We ran rVV10 on C$_{2}$N$_{2}$O in Pbca, No. 61 and found that its V/N is 14.5 Å^3/atom. We ran G0W0+BSE on La$_{2}$AlInO$_{6}$ in R-3, No. 148 and found that its reflectance at 589 nm is 13.07 % and its index of refraction at 589 nm is 2.133. When HfPdCu in I4mm, No. 107 is calculated with r2SCAN, the DOS near E$_{F}$ (about ±0.2 eV) is 0.360 states/eV per atom and the average band velocity magnitude at E$_{F}$ is 5.349 10⁵ m/s. We ran SevenNet-l3i5 (machine-learned potential) on Ca$_{6}$Tl$_{2}$O in Fm-3m, No. 225 and found that its lowest zone-center optical phonon frequency (negative if imaginary) is 29.03 cm-1. We ran r2SCAN on Cs$_{2}$CaMgAg$_{2}$S$_{4}$ in C222, No. 21 and found that its strong-absorption edge at α = 10 × 10⁴ cm⁻¹ is 3.626 eV, its reflectance at 589 nm is 14.56 %, its index of refraction at 589 nm is 2.234, its k at 589 nm is 0.000, its index of refraction at 193 nm is 1.591 and its k at 193 nm is 1.279. We ran RS-DDH on MoCl6 in P-31m (at 0.5 GPa) and found that its calculated E$_{g}$ is 2.13 eV. When Mo$_{4}$CrSi$_{3}$ in I4/mcm, No. 140 is calculated with vdW-DF-C09, the DOS near E$_{F}$ (about ±0.4 eV) is 0.702 states/eV per atom. Measurements on C28H12F4N4O2S2 (P-1) at ambient pressure find a volume of 11.58 Å³/atom (298 K, diffraction). We ran PET-MAD-S 1.6+D3(BJ) (machine-learned potential) on C$_{28}$H$_{12}$F$_{4}$N$_{4}$O$_{2}$S$_{2}$ in P-1, No. 2 (at 2 GPa) and found that its V/N is 10.0 Å^3/atom. We ran rev-vdW-DF2 on TiMo2S2Se4 in P3m1 (-3% uniaxial strain along [1-100]) and found that its V/N is 20.1 Å^3/atom. When SnTaMoS6 in P3m1 (at 4.5 GPa) is calculated with LDA, the DOS near E$_{F}$ (about ±0.2 eV) is 0.326 states/eV per atom. We ran HSE06 on Ni$_{3}$Sn$_{2}$Sb in P4/mmm, No. 123 (remark: doubtful) and found that its DOS near E$_{F}$ (about ±0.2 eV) is 0.249 states/eV per atom. We ran r2SCAN+SOC on In2GaBP4 in I-42m and found that its V/N is 20.2 Å^3/atom. We ran GFN1-xTB (tight binding) on Si$_{2}$C$_{3}$ in C2/m, No. 12 (uniaxial [100] strain of -1%) and found that its direction-averaged hole mass m$_{h}$ (harmonic mean) is 0.789 m₀, its E(ε) − E(0) is 1.021 meV atom⁻¹ and its longitudinal stress in uniaxial tension (+) or compression (−) is -3.234 GPa. When Cd5S3Se2 in Immm (+1.5% shear strain between [001] and [100]) is calculated with HSE06, the calculated E$_{g}$ is 0.61 eV. When Zr$_{2}$TaS$_{5}$Te in Cm, No. 8 (+1% (001) biaxial strain) is calculated with r2SCAN+D3(BJ), the unit-cell edge length a is 18.95 angstrom, the b-axis lattice constant is 3.624 angstrom, the lattice parameter c is 6.181 angstrom, the calculated density is 5.096 g/cm³, the mean NN distance is 2.546 angstrom and the shortest Te nearest-neighbour distance is 2.886 angstrom. When C$_{10}$H$_{16}$O$_{5}$ in P1, No. 1 (at 0.5 GPa) is calculated with rVV10, the lowest zone-center optical phonon frequency (negative if imaginary) is 65.21 cm-1. We ran PBEsol on In$_{2}$AsAl$_{2}$P$_{5}$ in I-4m2, No. 119 and found that its enthalpy of formation is -0.19 eV/atom. We ran r2SCAN on CaMgV$_{2}$O$_{7}$ in C2, No. 5 and found that its enthalpy of formation is -2.89 eV/atom. When TiNbPd$_{4}$ in C2/m, No. 12 is calculated with LDA (remark: doubtful: it includes the strain energy of another functional's geometry), the enthalpy of formation is -0.56 eV/atom. We ran PBEsol on SrRh$_{2}$Ga$_{2}$ in Fddd, No. 70 and found that its bulk modulus B is 87 GPa. When Mg$_{5}$Hg$_{2}$Se$_{7}$ in R3m, No. 160 is calculated with PBEsol, the direction-averaged hole mass m$_{h}$ (harmonic mean) is 0.212 m₀. When BaPtGe$_{3}$ in I4mm, No. 107 is calculated with HSE06, the DOS near E$_{F}$ (about ±0.2 eV) is 0.283 states/eV per atom. When B20 PtAl in P2$_{1}$3, No. 198 is calculated with TASK, the DOS near E$_{F}$ (about ±0.2 eV) is 0.167 states/eV per atom. In the lab, TaPtSi (Pnma) shows a Debye temperature of 318 K (polycrystal, calorimetric, low-temperature specific heat). We ran SevenNet-l3i5 (machine-learned potential) on TaPtSi in P-62m and found that its elastic constant C$_{44}$ is 67.54 GPa, its VRH Poisson's ratio is 0.394, its polycrystalline longitudinal elastic wave velocity v$_{l}$ is 4.536 km/s, its aggregate shear-wave velocity V$_{S}$ is 1.900 km/s and its elastic Debye temperature θ$_{D}$ is 257.1 K. When KGaPbS$_{4}$ in I-4, No. 82 (constrained to the KGaSnS$_{4}$ lattice) is calculated with HSE06, the calculated minimum direct band gap is 2.865 eV and the direction-averaged hole mass m$_{h}$ (harmonic mean) is 1.500 m₀. When Al$_{4}$N$_{3}$P in Cm, No. 8 is calculated with PBEsol, the Hill-averaged shear modulus G$_{H}$ is 77.18 GPa, the VRH Young's modulus is 197.8 GPa, the 50th-percentile optical transition energy is 6.335 eV, the VRH Poisson's ratio is 0.282 and the empirical Vickers hardness estimate is 11.65 GPa. We ran CHGNet 0.3.0 (machine-learned potential) on Cs2AgBiBr6 in Fm-3m (+3% biaxial strain in the (111) plane) and found that its V/N is 38.5 Å^3/atom. When CrSb$_{2}$Se$_{6}$ in R3, No. 146 is calculated with sX-LDA, the net magnetic moment μ is 0.32 μB/atom. When MnNi$_{7}$ in Fm-3m, No. 225 (at 16 GPa) is calculated with LDA, the net magnetic moment μ is 0.80 μB/atom. We ran PET-OMat-S (machine-learned potential) on Nb$_{2}$MoSi$_{2}$ in P4/mbm, No. 127 (remark: without LO-TO splitting) and found that its top zone-centre optical mode is 462 cm-1. We ran r2SCAN on Ca$_{2}$TiRh$_{3}$ in R-3m, No. 166 (+2.4% (11-20) biaxial strain) and found that its V/N is 18.8 Å^3/atom. We ran r2SCAN on Ga$_{2}$B$_{4}$N$_{3}$As$_{3}$ in Amm2, No. 38 and found that its average electron effective mass is 0.46 m₀.